First-principles data

formula; symmetry; system; experiment; functional; remark; result
wurtz-kesterite Li₂ZnGeSe₄; -; -; -; optB88-vdW; doubtful: it includes the strain energy of another functional's geometry; formation energy -0.81 eV per atom
Y₃Sc₅O₄; C2, No. 5; -; -; optB86b-vdW; -; density of states within about 0.4 eV of the Fermi level 0.729 states/eV per atom
ZnSc₂SnN₄; I4̄, No. 82; -; -; LDA; -; calculated band gap 2.22 eV
LaCuBi₂; P4/nmm, No. 129; -; -; HSE06; doubtful; density of states within about 0.2 eV of the Fermi level 0.285 states/eV per atom
4H-SiC; P63mc; +2.4% uniaxial strain along [11-20]; unstrained SiC (cubic, F-43m): smallest direct gap 6.0 eV (300 K); MN15-L; -; calculated smallest direct gap 3.650 eV
WO₃ (tungstia); Pbcm, No. 57; uniaxially strained by -1.5% along [100]; unstrained WO3 (γ, monoclinic I): band gap 2.6 eV (298 K); WC; -; calculated band gap 0.96 eV
Rb₂LiIrI₄Br₂; C2/m, No. 12; -; -; DD-RSH-CAM; -; calculated band gap 3.81 eV
Zn₂HfO₄; C2/m, No. 12; -0.5% (010) biaxial strain; -; MACE-MPA-0+D3(BJ) (machine-learned potential); without LO-TO splitting; highest zone-center phonon frequency 716 cm⁻¹
KBC; P6₃/mmc, No. 194; -; -; PBEsol; -; "elastic constant C44 51.01 GPa; Poisson's ratio (Hill average) 0.180; longitudinal speed of sound in a polycrystal 9.282 km/s; transverse speed of sound in a polycrystal 5.798 km/s; elastic Debye temperature 847.9 K"
MoW₂AlN₄; P3m1, No. 156; -; -; r2SCAN+SOC; -; formation energy -0.47 eV per atom
CaMgGa₃; I4̄m2, No. 119; -; -; PBEsol; -; "resistivity times mean free path, ρλ (in the basal plane) 16.46 10⁻¹⁶ Ω m²; resistivity times mean free path, ρλ (along c) 29.55 10⁻¹⁶ Ω m²; Poisson's ratio (Hill average) 0.213; longitudinal speed of sound in a polycrystal 4.840 km/s; transverse speed of sound in a polycrystal 2.921 km/s; elastic Debye temperature 352.3 K"
Ni₆AlSi; P4/mmm, No. 123; -; -; HSE06; -; net magnetic moment 0.38 μB per atom
SrInAlTeSe₃; Aem2, No. 39; -; -; PBEsol; -; formation energy -1.02 eV per atom
Pb3Zn2SeSTe3; Cm; -; -; PBEsol; doubtful; "mean electronic relative permittivity 13.16; long-wavelength refractive index (mean over directions) 3.628"
Y₄LaAl₅; P4/mmm, No. 123; -; -; PET-OMat-S (machine-learned potential); -; "elastic constant C44 62.48 GPa; Poisson's ratio (Hill average) 0.277; longitudinal speed of sound in a polycrystal 4.888 km/s; transverse speed of sound in a polycrystal 2.714 km/s; elastic Debye temperature 311.5 K"
FrNiH; Cmcm; -; -; PBEsol; -; calculated band gap 0.00 eV
ordered GaSe₀.₅S₀.₅; P3m1, No. 156; +1.5% uniaxial deformation along [11̄00], cell otherwise fixed; -; rVV10; -; "energy relative to the unstrained cell 1.556 meV/atom; uniaxial stress, positive in tension 1.370 GPa"
EuVNiAs₂; I4̄m2, No. 119; -; -; PBEsol+SOC; -; net magnetic moment 1.59 μB per atom
LaInO₃ (lanthanum indium oxide); P6₃/mmc, No. 194; -1.2% (0001) biaxial strain; -; mBJ; -; calculated smallest direct gap 4.237 eV
CoBr₃ (cobalt tribromide); C2/m, No. 12; -; -; PBEsol+DMFT; -; "largest lasting moment of a d shell in the paramagnet 0.025 μB; largest instantaneous moment of a d shell 1.228 μB"
ordered Cs₀.₅Rb₁.₅Se; P4̄m2, No. 115; using the CsRb₃S₂ cell parameters; -; HSE06; without LO-TO splitting; highest zone-center phonon frequency 121 cm⁻¹
NaAlP2SeS5; P1; -; -; r2SCAN+D3(BJ)-ATM; -; formation energy -0.78 eV per atom
Rb₂Li₄PSb; Pmm2, No. 25; using the Cs₂Li₄PSb cell parameters; -; GW (G0W0 from r2SCAN); -; calculated smallest direct gap 1.381 eV
Zn₄OTe₃; P4̄3m, No. 215; +3% (001) biaxial strain, out-of-plane dimension fixed; -; r²SCAN; -; "mean distance to the nearest neighbour 2.336 Å; shortest distance from O to its first shell of neighbours 2.124 Å; longest distance from O to its first shell of neighbours 2.124 Å"
ordered Ge₀.₂₅Si₀.₇₅C; P4̄m2, No. 115; uniaxially strained by -3% along [001]; -; LDA+SOC; -; calculated band gap 1.28 eV
Ba₂YAlO₅; Imma, No. 74; -; -; PBEsol; -; formation energy -3.12 eV per atom
ordered Si₂.₅Ge₁.₅C; R3m, No. 160; pressure: 2 GPa; -; r²SCAN; -; "lattice constant a 3.552 Å; lattice constant c 44.63 Å; density 3.907 g/cm³; mean distance to the nearest neighbour 2.093 Å; shortest distance from Ge to its first shell of neighbours 2.271 Å; longest distance from Ge to its first shell of neighbours 2.360 Å"
WNi2; Immm; -; -; SevenNet-l3i5 (machine-learned potential); without LO-TO splitting; highest zone-center phonon frequency 227 cm⁻¹
Ca₃AsF₃; P2₁/m, No. 11; -; -; r²SCAN; doubtful; hole mass (harmonic mean over directions) 0.855 m_e
wurtzite boron monophosphide; -; uniaxially strained by +1.6% along [112̄0]; unstrained BP (F-43m): volume 11.68 Å³/atom (diffraction); GFN1-xTB (tight binding); -; volume 12.1 Å³ per atom
SrAgBi; I4₁md, No. 109; -; -; WC; -; density of states within about 0.2 eV of the Fermi level 0.308 states/eV per atom
In₃P₂As; Cm, No. 8; -; -; PBEsol; -; bulk modulus 63 GPa